Simulation summary

According to DFT (LDA), LiAgCl2 [R-3m] has a bulk modulus of 48 GPa. At the GFN1-xTB (tight binding) level, hexagonal TaMo3S8 [P-6m2] shows a bulk modulus of 56 GPa. At the DFT (LDA) level, hcp In (hexagonal close-packed starting structure) shows a bulk modulus of 49 GPa. Measurements on In (tetragonal, I4/mmm) find a bulk modulus of 41.1 GPa (298 K). At the MACE-MPA-0 (machine-learned potential) level, Mg3CO [Cmme] shows a bulk modulus of 78 GPa. At the DFT-PBEsol level, orthorhombic TiWC2 [Pmm2] shows a bulk modulus of 293 GPa. According to DFT-PBE, tetragonal BaSrGe2O6 [P4/mmm] has a bulk modulus of 135 GPa. At the DFT-PBEsol level, trigonal ScGaAl2N4 [P3m1] shows a bulk modulus of 179 GPa. At the PET-OMat-S (machine-learned potential) level, fcc Ti shows a bulk modulus of 85 GPa. Experimentally, Ti (P63/mmc) has a bulk modulus of 107.7 GPa (293 K). At the SevenNet-l3i5 (machine-learned potential) level, Ba2Nb2O7 [Cmc21] shows a bulk modulus of 46 GPa. According to DFT-PBEsol, rhombohedral In8P3NAs4 [R3m] has a bulk modulus of 64 GPa. According to PET-MAD-S 1.6+D3(BJ) (machine-learned potential), rhombohedral Al5P3Sb2 [R3m] has a bulk modulus of 68 GPa. At the PET-OMat-S (machine-learned potential) level, wurtzite HgS (from an initial WZ structure) shows a bulk modulus of 50 GPa. Experimentally, HgS (cinnabar, P3121) has a bulk modulus of 19.4 GPa (powder, compressibility data).